DFT results

crystal, symmetry, case, measured, method, remark, result
Cd2AsAt, I-42d, -, -, r2SCAN-L, -, CBM effective mass 0.06 m0
tetragonal LaAg₂Ga₂, "I4/mmm, tetragonal", -, -, SevenNet-l3i5 (machine-learned potential), doubtful: it relaxed to a cell whose proportions differ from the given one's by over 8%, bulk modulus 72 GPa
rhombohedral MgSe, "R3m, rhombohedral", -, -, DFT (r2SCAN), without LO-TO splitting, highest optical phonon frequency at Γ 314 cm⁻¹
tetragonal Ba₃Y₂S₆, "I4/mmm, tetragonal", -, -, DFT (LDA), -, direction-averaged hole mass mh (harmonic mean) 0.651 m0
trigonal GaSbNP, "P3m1, trigonal", -, -, hybrid DFT (HSE06), -, formation enthalpy 0.18 eV per atom
cubic YCrF₆, "Fm3̄m, cubic", in the unit cell of YTiF₆, -, DFT (PBEsol), -, lowest ω_opt(Γ) (< 0 if imaginary) 74.32 cm⁻¹
macedonite (PbTiO₃), -, +1.5% [001]/[100] shear strain, -, DFT (PBEsol), -, calculated smallest valence-to-conduction band gap at the same k-point 2.369 eV
monoclinic GaAl₄BAs₆, "Cm, monoclinic", -, -, PBEsol+D3(BJ), -, direction-averaged hole mass mh (harmonic mean) 0.203 m0
tetragonal MnGaSi, "I4/mmm, tetragonal", "+2% biaxial strain in (001), no Poisson relaxation", -, SevenNet-0 (machine-learned potential), -, elastic strain energy 10.54 meV per atom; half-trace of the in-plane stress tensor (compression negative) 5.614 GPa
trigonal BaLaPt₂Zn₂, "P3̄m1, trigonal", -, -, hybrid DFT (HSE06), -, Hill-averaged shear modulus GH 13.19 GPa; Young's modulus (Voigt–Reuss–Hill average) 37.02 GPa; elastic stiffness constant C11 97.69 GPa; elastic stiffness constant C12 81.92 GPa; elastic stiffness constant C13 42.90 GPa; elastic stiffness constant C33 70.67 GPa
27R-SiC, R3m, +1.6% biaxial strain in the (0001) plane, "unstrained SiC (2H, P63mc): band gap 3.3 eV", GFN1-xTB (tight binding), -, calculated E_gap 2.33 eV
Cr3Si, Fm-3m, -, -, DFT (PBEsol), -, lowest ω_opt(Γ) (< 0 if imaginary) 186.1 cm⁻¹
orthorhombic W₃Zn₂CdGa₆, "Fmmm, orthorhombic", -, -, PET-OMAD-S (machine-learned potential), -, Hill-averaged shear modulus GH 74.23 GPa; Young's modulus (Voigt–Reuss–Hill average) 191.7 GPa; ν_VRH 0.291; polycrystalline longitudinal sound velocity 4.736 km/s; polycrystalline transverse sound velocity 2.571 km/s; θD^el 346.7 K
orthorhombic SrAg₂GaGe, "Imm2, orthorhombic", -, -, MS-B86bl, doubtful: it includes the strain energy of another functional's geometry, formation enthalpy -0.34 eV per atom
tetragonal Al₄NP₂Sb, "P4̄m2, tetragonal", -, -, SevenNet-l3i5 (machine-learned potential), -, Hill-averaged shear modulus GH 30.31 GPa; Young's modulus (Voigt–Reuss–Hill average) 80.47 GPa; elastic stiffness constant C11 120.4 GPa; elastic stiffness constant C12 52.50 GPa; elastic stiffness constant C13 65.13 GPa; elastic stiffness constant C33 94.60 GPa
rhombohedral KNaCa₂Br₆, "R3, rhombohedral", -, -, MACE-MPA-0+D3(BJ) (machine-learned potential), -, Hill-averaged shear modulus GH 8.48 GPa; Young's modulus (Voigt–Reuss–Hill average) 22.53 GPa; elastic stiffness constant C11 33.58 GPa; elastic stiffness constant C12 17.77 GPa; elastic stiffness constant C13 16.77 GPa; elastic stiffness constant C33 27.88 GPa
hexagonal SiGe, "P6̄m2, hexagonal", under biaxial strain of +1% in the (0001) plane, -, MACE-MPA-0 (machine-learned potential), -, elastic strain energy 2.411 meV per atom; half-trace of the in-plane stress tensor (compression negative) 1.732 GPa
orthorhombic Ta₂NbRuN₄, "Pmm2, orthorhombic", -, -, HSEsol, -, calculated E_gap 0.00 eV
triclinic Hg₂SbI₂, "P1̄, triclinic", -, -, r2SCAN+D3(BJ), -, lattice parameter a 7.307 Å; b-axis length 7.661 Å; c-axis length 7.815 Å; mass density 7.142 g/cc; mean nearest-neighbour distance 2.729 Å
tetragonal HfRh₂Fe, "P4/mmm, tetragonal", -, -, HSE12, not the ground state; doubtful: the cell isn't fully relaxed, atomic volume 15.3 Å³/atom
tetragonal LiGaSe₂, "P4̄m2, tetragonal", -, -, DFT (r2SCAN), -, formation enthalpy -1.04 eV per atom
tetragonal MgCN₂, "I4̄2d, tetragonal", -, -, N12, -, energy per atom referenced to the P63/mmc structure 61.26 meV per atom
Hf2Mo, P4/mmm, on the lattice of Ta2Mo, -, SCAN, -, electronic density of states near the Fermi level (within about 0.2 eV) 1.223 states/eV per atom
orthorhombic SnSe₂, "Fdd2, orthorhombic", -, SnSe2 (P-3m1): volume 25.73 Å³/atom (diffraction), DFT (PBEsol), -, atomic volume 33.7 Å³/atom
monoclinic Cu₁₀InSn, "C2/m, monoclinic", under biaxial strain of -2.4% in the (010) plane, -, DFT (r2SCAN), -, atomic volume 12.8 Å³/atom
tetragonal TiNb₂Mn₃, "P4/mmm, tetragonal", -, -, AM05, doubtful: it includes the strain energy of another functional's geometry, formation enthalpy -0.20 eV per atom
tetragonal Hf₂CuH₂, "I4/mmm, tetragonal", -, -, SevenNet-0 (machine-learned potential), doubtful: it relaxed to a cell whose proportions differ from the given one's by over 8%, Hill-averaged shear modulus GH 20.82 GPa; Young's modulus (Voigt–Reuss–Hill average) 58.99 GPa; elastic stiffness constant C11 160.1 GPa; elastic stiffness constant C12 119.2 GPa; elastic stiffness constant C13 111.7 GPa; elastic stiffness constant C33 112.0 GPa
NbW2RuC4, Cmm2, -, -, PET-OMat-S (machine-learned potential), -, formation enthalpy -0.04 eV per atom
tetragonal Hf₃Se₂, "I4/mmm, tetragonal", -, -, optB88-vdW, doubtful: it includes the strain energy of another functional's geometry, formation enthalpy -0.94 eV per atom
hexagonal Ti₄In₃, "P6/mmm, hexagonal", -, -, DFT (PBEsol), -, lowest ω_opt(Γ) (< 0 if imaginary) 58.37 cm⁻¹
orthorhombic Cu₂SiS₃, "Cmc2₁, orthorhombic", -, -, PBEsol+D3, -, atomic volume 16.8 Å³/atom
rhombohedral La₃Au₃SbAs₂H₃, "R3, rhombohedral", -, -, WC, -, calculated E_gap 0.44 eV